Calculated properties

Calculations on tetragonal Au in I4/mmm, tetragonal with MACE-MPA-0 (machine-learned potential) yield a V/N of 18 A^3/atom. In the lab, Au (Fm-3m) shows a volume of 16.88 Å³/atom (293 K, diffraction).
With PBE, we obtain for Nb(Cr)^{0} in cubic Laves phase NbCr2 (24-atom supercell, Cr-rich conditions) a formation enthalpy of 0.8 eV.
With r2SCAN, we obtain for the (100) surface of monoclinic Ru5Rh2 in C2/m, monoclinic (4.4 Å slab) a N(E) within ~0.2 eV of EF of 1.480 states/eV per atom.
With PBE, we obtain for HfTiN2O in Cc a largest normal-mode wavenumber at the simulation cell's Brillouin-zone center of 795.0 cm-1.
Calculations on the (10-10) surface of Sc2GaN3 in P-3m1 (10.8 Å film) with LAK yield an ionization energy of 4.5 eV.
With PBE, we obtain for orthorhombic CaZn3Pd2 in Cmmm, orthorhombic a V/N of 18 A^3/atom.
With rev-vdW-DF2, we obtain for a 2D sheet of tetragonal PbSnO2 in P4mm, tetragonal (number of layers: 3) (remark: doubtful) an electron affinity of 5.6 eV.
Calculations on AlGaO3 in Pm with rSCAN (remark: doubtful: it includes the strain energy of another functional's geometry) yield an energy of mixing ΔE_mix (reference states: Al2O3 and Ga2O3, both in space group R3m) of 8.578 meV per atom.